Simulation summary

## cubic YSi$_{3}$ (Pm$\bar{3}$m, no. 221), external pressure of 10 GPa
DFT (PBE) results
remark: without LO-TO splitting
highest zone-center phonon frequency: 334 cm⁻¹

## hcp Co
DFT (PBEsol) results
remark: without LO-TO splitting
highest zone-center phonon frequency: 267 cm⁻¹

## WZ InAs
PBE+D3(BJ) results
remark: without LO-TO splitting
highest zone-center phonon frequency: 213 cm⁻¹
lab value: InAs (P63mc): highest zone-centre phonon 217.2 cm⁻¹ (nanostructure, 78 K, Raman scattering)

## cubic ZrVCl$_{6}$ (Fm$\bar{3}$m, no. 225)
SevenNet-0 (machine-learned potential) results
remark: not the ground state; without LO-TO splitting
highest zone-center phonon frequency: 340 cm⁻¹

## rhombohedral MgI$_{2}$ (R$\bar{3}$m, no. 166)
DFT (LDA) results
remark: without LO-TO splitting
highest zone-center phonon frequency: 270 cm⁻¹

## tetragonal HgP$_{2}$ (P4$_{3}$2$_{1}$2, no. 96)
PET-OMat-S (machine-learned potential) results
remark: without LO-TO splitting
highest zone-center phonon frequency: 450 cm⁻¹

## hexagonal TiMoN$_{2}$ (P$\bar{6}$m2, no. 187)
DFT (PBEsol) results
remark: without LO-TO splitting
highest zone-center phonon frequency: 604 cm⁻¹

## cubic BaB$_{6}$ (Pm$\bar{3}$m, no. 221)
MACE-MPA-0 (machine-learned potential) results
remark: without LO-TO splitting
highest zone-center phonon frequency: 1110 cm⁻¹

## tetragonal BaAl$_{4}$ (I4/mmm, no. 139), external pressure of 4 GPa
DFT (PBEsol) results
remark: without LO-TO splitting
highest zone-center phonon frequency: 374 cm⁻¹

## SnSiO4 (Cmmm)
DFT (PBEsol) results
remark: without LO-TO splitting
highest zone-center phonon frequency: 826 cm⁻¹

## hydrophilite (CaCl$_{2}$)
DFT (PBEsol) results
remark: without LO-TO splitting
highest zone-center phonon frequency: 246 cm⁻¹

## trigonal Hf$_{2}$VN$_{3}$ (P$\bar{3}$m1, no. 164)
MACE-MPA-0 (machine-learned potential) results
remark: without LO-TO splitting
highest zone-center phonon frequency: 506 cm⁻¹

## PbSrTi2O6 (Amm2), on the lattice of BaSrTi2O6
DFT (PBEsol) results
remark: without LO-TO splitting
highest zone-center phonon frequency: 693 cm⁻¹

## 4H-Ge (P6$_{3}$/mmc, no. 194), (0001) biaxial strain, ε$_{∥}$ = +2.4%, ε$_{⊥}$ = 0
GFN1-xTB (tight binding) results
remark: without LO-TO splitting
highest zone-center phonon frequency: 204 cm⁻¹
lab value: unstrained Ge (diamond, Fd-3m): highest zone-centre phonon 300.7 cm⁻¹ (single crystal, 298 K, Raman scattering)

## trigonal ScInGa$_{2}$O$_{6}$ (P$\bar{3}$m1, no. 164)
DFT (PBE) results
remark: without LO-TO splitting
highest zone-center phonon frequency: 641 cm⁻¹

## orthorhombic Li$_{2}$TeO$_{4}$ (Cmcm, no. 63)
MACE-MPA-0 (machine-learned potential) results
remark: without LO-TO splitting
highest zone-center phonon frequency: 748 cm⁻¹